Simulation summary

Crystal, Symmetry, Case, Functional, Remark, Calculated energy gap [eV], experimental value
Zn3Al2Te6, R3, -, DFT-HSE06, -, 2.5, -
Cu2CdSiSeS3, Cm, -, TASK, -, 1.9, -
cubic Sr16TiGe15O48, Fm-3m, spin polarisation off, r2SCANh, -, 2.4, -
cubic GeAs4S8, F-43m, -, DFT-HSE06, -, 1.5, -
tetragonal Ag2InGaSe4, I-4, -, DD-r2SCANH with spin-orbit coupling, -, 1.3, "AgGa0.5In0.5Se2 (alloy, I-42d): band gap = 1.4 eV (optical transmission edge)"
monoclinic NdGaTe2, P21/m, -, DFT-HSE06, 4f levels left out, 1.3, -
triclinic MgCl6, P-1, -, DFT-HSE06, -, 3.5, -
tetragonal MgCd2ZnSe4, I-4, -, DFT-HSE06, -, 2.2, -
orthorhombic molybdic oxide, Ama2, -, r2SCAN+U, -, 2.6, "MoO3 (α): band gap = 3.0 eV (approximate, reported values vary from 2.7 to 3.2 eV)"
cubic KBaPrWO6, F-43m, -, DFT-HSE06, 4f levels left out, 3.9, -
cubic Ca3NF3, Pm-3m, start: r²SCAN, GW (G₀W₀@r2SCAN), -, 4.3, -
monoclinic Cd31CoO16Te16, C2, -, DFT-r2SCAN, -, 0.0, -
orthorhombic bismuth indate, Pna21, -, DFT-r2SCAN, -, 3.5, -
stannite-type CZGS, -, -, DD-RSH-CAM with spin-orbit coupling, -, 2.1, "band gap = 2.25 eV (stannite, 300 K, direct)"
hexagonal Rb2Te2, P-62m, -, DFT-HSE06, -, 1.2, -
monoclinic Sr4TiSn5O16, Cm, -, r2SCANh, -, 3.5, -
La2MgAl3, R-3m, -, r2SCAN+rVV10, -, 0.0, -
Sn3O4, P42/mbc, -, DFT-r2SCAN, -, 1.9, Sn3O4 (phase not stated): optical gap = 2.62 eV (hydrothermally grown microspheres)
monoclinic Mn2O(BO3), P21/c, -, DFT-HSE06, -, 2.9, -
ZnWO4, P2/c, -, G0W0 with spin-orbit coupling, -, 4.6, -
tetragonal Sc2Mg3Ru, P4/mmm, -, DFT-r2SCAN, -, 0.0, -
MgZnTe2, P-4m2, -, G0W0 with spin-orbit coupling, -, 2.8, -
tetragonal MnFeGa2, I4/mmm, -, DFT-r2SCAN, -, 0.0, -
tetragonal ordered CdTe0.2S0.8, I-4m2, -, r2SCAN+rVV10, -, 0.9, "CdTe0.2S0.8 (alloy): optical gap = 2.0 eV (film, direct allowed transition, Tauc plot)"
monoclinic Cu8TiGe7O8N8, Cm, -, r2SCANh, -, 2.2, -
monoclinic MgScAlO4, C2/m, -, DFT-HSE06, -, 6.1, -
monoclinic MgBe2Se3, Cc, -, DFT-HSE06, -, 3.6, -
trigonal Bi7GaGe8Te20, P3m1, -, DFT (LDA), without spin-orbit coupling, 0.1, -
tetragonal CuGa2AsSe2, I-4m2, -, DFT-HSE06, -, 0.9, -
monoclinic CuHg2InSe4, Cm, -, DFT-HSE06, -, 0.2, -
GeSiS4, I-4, -, DFT-HSE06, -, 3.6, -
PbSb2O6, P-31m, -, DFT-HSE06, -, 3.5, "band gap = 3.54 eV (powder, UV-vis diffuse reflectance)"